W$_2$Nb$_2$Se$_7$Te (space group P3m1) was studied in PBE+D3(BJ), where its volume equals 21 Å³/atom.
willemite-II silicon nitride (space group I$\bar{4}$3d) was studied in PET-MAD-S 1.6 (machine-learned potential), where its volume equals 10 Å³/atom. In experiments on Si3N4 (P63/m), the volume is 10.40 Å³/atom (295 K, diffraction).
Within MACE-MPA-0 (machine-learned potential), Ni$_8$GeSi$_7$ (space group Pm) ((100) plane strained biaxially by -2%) is found to have a volume of 12 Å³/atom.
Within MACE-MPA-0 (machine-learned potential), Pb2CoCdO4 (space group P4/mmm) is found to have a volume of 17 Å³/atom.
Within MACE-MPA-0 (machine-learned potential), AgCu$_2$Sn (space group Pmm2) is found to have a volume of 16 Å³/atom.
AgGaSeTe (space group Cm) (uniaxially strained by -0.8% along [001]) was studied in DFT-PBEsol, where its volume equals 22 Å³/atom.
Within DFT-PBEsol, Ba$_3$ZrTi$_2$O$_9$ (space group P4mm) ((001) plane strained biaxially by -1%) is found to have a volume of 13 Å³/atom.
Within DFT-PBEsol, CrTiNbN3 (space group P-3m1) is found to have a volume of 9 Å³/atom.
V2WMoTe8 (space group P3m1) was studied in rev-vdW-DF2, where its volume equals 25 Å³/atom.
Within DFT-PBEsol, Cd$_2$HgCl$_6$ (space group Immm) is found to have a volume of 23 Å³/atom.
Within DFT-PBEsol, HgMnS2 (space group Cm) is found to have a volume of 23 Å³/atom.
Within PET-OMat-S (machine-learned potential), MnP-type iron monophosphide is found to have a volume of 11 Å³/atom. Experimentally, FeP (Pnma) has a volume of 11.80 Å³/atom (diffraction).
Within PBE+D3(BJ), HfZr$_2$SnSe$_8$ (space group Cm) is found to have a volume of 25 Å³/atom.
GeSi$_2$N$_4$ (space group P2$_1$/m) ((010) plane strained biaxially by -1%) was studied in PET-OMat-S (machine-learned potential), where its volume equals 11 Å³/atom.
W6PdZn (space group P4/mmm) (-1.6% uniaxial strain along [110]) was studied in PET-OMAD-S (machine-learned potential), where its volume equals 15 Å³/atom.
Within DFT (LDA), KTlTeCl$_6$ (space group P4$_2$/mmc) (at 3 GPa) is found to have a volume of 24 Å³/atom.
Within CHGNet 0.3.0 (machine-learned potential), ScTaV$_2$Re$_2$ (space group Imm2) (at 8 GPa) is found to have a volume of 16 Å³/atom.
Tl$_6$Sb$_5$Bi (space group P$\bar{4}$m2) was studied in DFT-PBE, where its volume equals 40 Å³/atom.
Hg$_4$ZnS$_5$ (space group R3m) ((10$\bar{1}$0) plane strained biaxially by -0.8%) was studied in PBE+D3, where its volume equals 25 Å³/atom.
SiGe$_9$ (space group R3m) was studied in WC, where its volume equals 23 Å³/atom.
InLiO (space group P4/mmm) ((001) plane strained biaxially by +1%) was studied in DFT-PBEsol, where its volume equals 13 Å³/atom.
Within PET-OMat-S (machine-learned potential), CeCu2Ge2 (space group I4/mmm) is found to have a volume of 18 Å³/atom.
NbW$_3$Te$_8$ (space group P$\bar{6}$m2) was studied in DFT (LDA), where its volume equals 24 Å³/atom.
Within DFT-PBE, NbMoN$_2$ (space group P$\bar{6}$m2) ((0001) plane strained biaxially by +2%) is found to have a volume of 11 Å³/atom.
Within PET-OMAD-S (machine-learned potential), CuNbO$_3$ (space group R$\bar{3}$c) (at 6 GPa) is found to have a volume of 11 Å³/atom. Experimentally, CuNbO3 (C2/m) at ambient pressure has a volume of 13.54 Å³/atom (diffraction).
Within DFT-r2SCAN, LaYPt4Ga4 (space group P4mm) (at 8 GPa) is found to have a volume of 18 Å³/atom.
Within rigid-ion Morse (force field), BaSrTi2O6 (space group I4mm) (remark: doubtful) is found to have a volume of 12 Å³/atom.
InAl3P2As2 (space group Pmm2) (-1.6% uniaxial strain along [100]) was studied in DFT-r2SCAN, where its volume equals 23 Å³/atom.
TiS2 (space group P-3m1) was studied in PBE+D3(BJ), where its volume equals 18 Å³/atom. Measurements on it find a volume of 19.14 Å³/atom (diffraction).
Within SevenNet-l3i5 (machine-learned potential), Sr$_2$SbNbO$_6$ (space group P4/mmm) is found to have a volume of 15 Å³/atom.
Within DFT-PBE, Ca$_3$Zr$_3$Sn$_2$C$_2$ (space group P$\bar{4}$m2) ((100) plane strained biaxially by -0.5%) is found to have a volume of 21 Å³/atom.
Within SevenNet-0 (machine-learned potential), TaNbCo$_6$ (space group P4/mmm) ((100) plane strained biaxially by +2.4%) is found to have a volume of 12 Å³/atom.